Simulation summary

BaYMnS$_{4}$ (P2$_{1}$/m), Cs substituting for Ba (CsBa), 1 in 4
functional: DFT (PBEsol)
lattice parameter along the a axis: 6.421 Å
unit-cell parameter b: 6.156 Å
c lattice constant: 8.605 Å
doped-site bond distance d$_{avg}$, averaged over the 8 nearest neighbours: 3.337 Å
lattice volume change on a per-atom basis: 1.901 %

beta-Si3N4 (P63/m)
functional: r2SCAN meta-GGA
lattice parameter along the a axis: 7.604 Å
c lattice constant: 2.905 Å
experimental value: a = 7.606, c = 2.909 Å (β)

millerite (NiS) (R3m)
functional: r2SCAN meta-GGA
lattice parameter along the a axis: 9.504 Å
c lattice constant: 3.125 Å
crystal density: 5.549 g/cc
average nearest-neighbor distance ⟨d$_{NN}$⟩: 2.246 Å
shortest interatomic distance: 2.246 Å
experimental value: a = 9.616, c = 3.152 Å (millerite, 298 K, X-ray diffraction), density 5.4 g/cm³ (millerite, average for natural mineral samples)

MgSc3O (Pm-3m)
functional: r2SCAN meta-GGA
lattice parameter along the a axis: 4.479 Å

SrCu$_{2}$Al$_{3}$ (Cmcm), Sn substituting for Al (SnAl) (7-fold site), 1 in 12
functional: r2SCAN meta-GGA
lattice parameter along the a axis: 10.57 Å
unit-cell parameter b: 8.180 Å
c lattice constant: 5.165 Å
doped-site bond distance d$_{avg}$, averaged over the 7 nearest neighbours: 2.756 Å
lattice volume change on a per-atom basis: 1.762 %

Pb$_{2}$ZrTiO$_{6}$ (Pmm2), F substituting for O (FO) (next to 2 Ti), 8.33% F
functional: r2SCAN meta-GGA
lattice parameter along the a axis: 4.242 Å
unit-cell parameter b: 8.033 Å
c lattice constant: 4.085 Å
lattice volume change on a per-atom basis: 0.774 %

MnFe$_{5}$CoNi$_{5}$ (P4mm)
functional: DFT (PBEsol)
lattice parameter along the a axis: 2.453 Å
c lattice constant: 21.17 Å

Ga$_{3}$Al$_{3}$P$_{2}$As$_{4}$ (Pm)
functional: r2SCAN meta-GGA
lattice parameter along the a axis: 5.595 Å
unit-cell parameter b: 3.963 Å
c lattice constant: 11.89 Å
cell angle beta (conventional cell): 90.02 °

Ni$_{3}$CuO (Pm-3m)
functional: DFT (PBEsol)
lattice parameter along the a axis: 3.718 Å

BiInO$_{3}$ (Pnma)
functional: HSE06 hybrid DFT
lattice parameter along the a axis: 6.036 Å
unit-cell parameter b: 8.105 Å
c lattice constant: 5.587 Å
experimental value: a = 5.955, b = 8.386, c = 5.602 Å (diffraction, on the paper's own axes)

GeGa2O4 (Ama2), Al substituting for Ga, 1 in 12
functional: HSE06 hybrid DFT
lattice parameter along the a axis: 8.300 Å
unit-cell parameter b: 9.859 Å
c lattice constant: 5.082 Å
doped-site bond distance d$_{avg}$, averaged over the 4 nearest neighbours: 1.768 Å
lattice volume change on a per-atom basis: -0.579 %

Co3Cu (P3m1), Zn substituting for Cu (site 3 of 3), 16.7% Zn
functional: DFT (PBEsol)
lattice parameter along the a axis: 2.467 Å
c lattice constant: 24.27 Å
doped-site bond distance d$_{avg}$, averaged over the 12 nearest neighbours: 2.519 Å
lattice volume change on a per-atom basis: 0.552 %